r2SCAN meta-GGA gives ordered Hg<sub>0.5</sub>Cd<sub>0.5</sub>Se<sub>0.5</sub>Te<sub>0.5</sub> (Pmm2) ((010) biaxial strain, ε = -4.5%) a cell length a of 4.311 Å, a unit-cell parameter b of 4.726 Å, a cell parameter along the c axis of 6.046 Å, a volumetric mass density of 7.005 g/cm³, an average nearest-neighbour interatomic distance of 2.696 Å and a distance from cadmium to the closest atom in its first coordination shell of 2.666 Å.
PBEsol+D3(BJ) predicts that a two-dimensional (2D) nanosheet of BiSbS<sub>3</sub> (isotropic in-plane strain of +6%) (remark: doubtful: the gap is so narrow that the bands may be inverted) has an effective mass of electrons of 0.14 m₀.
r2SCAN meta-GGA gives CdP<sub>2</sub> (I4<sub>1</sub>22) (under +3% shear between [110] and [001]) an effective mass of electrons of 0.31 m₀.
HSEsol predicts that β-K2CO3 (C2/c) has a calculated band gap E<sub>g</sub> of 5.44 eV.
LAK predicts that CoPtNi<sub>2</sub> (P2/m) has a magnetic moment per atom of 0.97 μ_B/atom.
DFT-LDA predicts that Pb<sub>3</sub>TiZr<sub>2</sub>O<sub>9</sub> (Cmmm) (pressure: 6 GPa) (remark: doubtful) has a hole conductivity effective mass (directional harmonic mean) of 0.416 m₀.
r2SCAN meta-GGA predicts that YAl<sub>3</sub>O<sub>6</sub> (R3) (remark: doubtful: it includes the strain energy of another functional's geometry) has a ΔE<sub>f</sub> of -3.43 eV per atom.
DFT (PBE) predicts that a sheet of Sb2S3 (+2.4% biaxial strain in its plane) has a total energy per atom referenced to zero strain of 5.067 meV per atom and a mean in-plane 2D stress (positive = tensile) of 0.908 N/m.
r2SCAN+rVV10 gives IrPt (Cmmm) a density of states N(E) averaged over approximately E<sub>F</sub> ± 0.2 eV of 1.130 states/eV per atom and an average v<sub>F</sub> of 5.814 10⁵ m/s.
DFT (PBEsol) predicts that a two-dimensional (2D) nanosheet of SnS (uniaxially strained by +3.2% along a shortest lattice vector) (remark: doubtful: the k-points may have missed a band edge, or a crossing of bands) has a calculated band gap E<sub>g</sub> of 1.03 eV.
DFT (PBEsol) predicts that Ga3AlAs3Sb (P3m1) (+2.4% biaxial strain in the (10-10) plane, other dimensions held) has a total energy per atom referenced to zero strain of 11.96 meV per atom and an average in-plane stress (tensile positive) of 3.276 GPa.
DFT-LDA gives Rb2Au2I5Cl (Cm) (-3% biaxial strain in the (100) plane) a cell volume per atom of 33.3 A^3/atom.
MACE-MPA-0 (machine-learned potential) predicts that LiMnPO<sub>4</sub> (R-3) (remark: not the ground state) has a cell volume per atom of 12.5 A^3/atom. In the lab, LiMnPO4 (Pnma) shows a volume of 10.81 Å³/atom (diffraction).
DFT (PBE) gives MnFe2Co (R-3m) (remark: doubtful) a ΔE<sub>f</sub> of 0.08 eV per atom.
revTPSS predicts that ordered Hf<sub>0.5</sub>Zr<sub>0.5</sub>O<sub>2</sub> (P-4m2) (remark: doubtful) has a hole conductivity effective mass (directional harmonic mean) of 1.540 m₀.
DFT-LDA predicts that a two-dimensional (2D) nanosheet of ordered WS<sub>1.5</sub>Se<sub>0.5</sub> (isotropic in-plane strain of +2%) (remark: doubtful) has a CBM depth below vacuum of 4.29 eV.
vdW-DF predicts that ordered Ta<sub>0.5</sub>Nb<sub>0.5</sub>MoAl<sub>6</sub> (Pmmm) has a density of states N(E) averaged over approximately E<sub>F</sub> ± 0.4 eV of 0.398 states/eV per atom.
PBE+D2 gives NiAs-type FeS (in the unit cell of FeSe) a magnetic moment per atom of 1.44 μ_B/atom.
GFN1-xTB (tight binding) gives a two-dimensional (2D) nanosheet of ordered Mo<sub>0.25</sub>W<sub>0.75</sub>S<sub>0.5</sub>Se<sub>1.5</sub> (isotropic in-plane strain of -1.5%) a calculated lowest direct bandgap of 1.939 eV.
rev-vdW-DF2 predicts that PtP<sub>2</sub>SnSe<sub>6</sub> (C2) (-0.5% strain applied along the [001] axis) has a cell length a of 6.651 Å, a unit-cell parameter b of 11.56 Å, a cell parameter along the c axis of 7.003 Å, a volumetric mass density of 5.412 g/cm³, an average nearest-neighbour interatomic distance of 2.307 Å and a distance from tin to the closest atom in its first coordination shell of 2.858 Å.
r2SCAN meta-GGA predicts that HfZr3N4 (C2/m) (+2.4% uniaxial strain along [010]) has a density of states N(E) averaged over approximately E<sub>F</sub> ± 0.2 eV of 0.310 states/eV per atom, a total energy per atom referenced to zero strain of 7.563 meV per atom and a uniaxial stress (+ tensile, − compressive) of 8.480 GPa.
DFT (PBEsol) gives ZrSiO<sub>4</sub> (P-3m1) a calculated band gap E<sub>g</sub> of 4.06 eV. In the lab, ZrSiO4 (phase not stated) shows a band gap of 6.5 eV.
DFT (PBE) gives MnPtAs (F-43m) (antiferromagnetic order between adjacent (111) planes) a magnetic moment per atom of 0.00 μ_B/atom.
HSE06@PBE predicts that BaCdOS (R3m) (on the lattice of BaSrOS) has a calculated lowest direct bandgap of 2.445 eV.